In6Al3GaP10 (Pm) | HSE06 | volume: 23 Å³ per atom
SrCaCo4N4 (I422) | r²SCAN | volume: 14 Å³ per atom
Ca6SnSiNF (#216) | HSE06 | volume: 23 Å³ per atom
indium tantalate (#18) | PBEsol | volume: 12 Å³ per atom [observed: InTaO4 (P2/c): volume = 11.98 Å³/atom (diffraction)]